First-principles data

crystal	symmetry	system	functional	volume [Å³/atom]	experiment
monoclinic InGa$_{3}$N$_{2}$As$_{2}$	Pm	-	PBEsol	17.4	-
monoclinic CoPd$_{2}$Au$_{2}$Cu	Pm	-2% (001) biaxial strain	PBE	14.8	-
rhombohedral RbTe$_{2}$Se$_{6}$	R$\bar{3}$m	-	LDA	33.1	-
SnPbSi6	P-42m	-	SevenNet-l3i5 (machine-learned potential)	25.1	-
willemite-II Si3N4	I-43d	-	vdW-DF-C09	9.8	Si3N4 (P63/m): volume 10.39 Å³/atom (200 K, diffraction)
orthorhombic Ru$_{2}$Nb$_{3}$C$_{2}$N$_{3}$	Amm2	-	PBE	10.6	-
rhombohedral Hg$_{5}$Sn	R32	-1.5% [0001] uniaxial strain	PBE	26.9	-
rhombohedral TaNb$_{3}$C$_{3}$	R3m	+1% (0001) biaxial strain	r2SCAN	12.6	-
tetragonal La$_{2}$FeTiO$_{6}$	P4/mmm	external pressure of 6 GPa	PBE	11.8	-
alpha-elemental tin	Fd$\bar{3}$m	external pressure of 1.5 GPa	PET-OMAD-S (machine-learned potential)	33.7	Sn (Fd-3m) at ambient pressure: volume 34.19 Å³/atom (diffraction)
tetragonal Ca$_{3}$ZrTi$_{2}$O$_{9}$	P4/mmm	-	PBEsol	12.2	-
YSc4N5	C2/m	-	LDA	11.6	-
CaCNAs	R3m	-	PBEsol	20.5	-
orthorhombic GeMoO$_{5}$	Pmn2$_{1}$	+1.5% [010] uniaxial strain	PBEsol	12.4	-
tetragonal AgLaNb$_{2}$O$_{7}$	I$\bar{4}$m2	external pressure of 2.5 GPa	PET-MAD-S 1.6+D3(BJ) (machine-learned potential)	14.1	AgLaNb2O7 (I41/acd) at ambient pressure: volume 14.63 Å³/atom (diffraction)
Mo3VSe4Te4	Cm	-	r2SCAN+rVV10	23.1	-
rock-salt germanium(II) sulfide	-	external pressure of 2.5 GPa	PET-OMat-S (machine-learned potential)	19.4	GeS (Pnma) at ambient pressure: volume 20.48 Å³/atom (diffraction)
Fe2CoNi5	Pmmm	-0.8% biaxial strain in the (100) plane	SevenNet-0 (machine-learned potential)	11.0	-
cubic aluminium nitride	Fm$\bar{3}$m	-	PBEsol	8.3	AlN (P63mc): volume 10.43 Å³/atom (diffraction)
trigonal Ga$_{5}$AlN$_{6}$	P3m1	-	PBE	11.7	-
rhombohedral Sn$_{3}$PO$_{4}$F$_{3}$	R3	-1% (0001) biaxial strain	PET-OMat-S (machine-learned potential)	18.5	unstrained Sn3PO4F3 (R3): volume 17.34 Å³/atom (diffraction)
orthorhombic HfZr$_{2}$Nb$_{2}$N$_{5}$	Immm	+3% (001) biaxial strain	PET-OMat-S (machine-learned potential)	12.0	-
rhombohedral molybdenum(IV) sulfide	-	-0.75% (0001) biaxial strain	rev-vdW-DF2	17.7	unstrained MoS2 (R3m): volume 17.61 Å³/atom (diffraction)
triclinic In$_{2}$GaAlP$_{4}$	P1	P1 ordering, 58% unlike pairs	PBE+D3(BJ)	22.9	-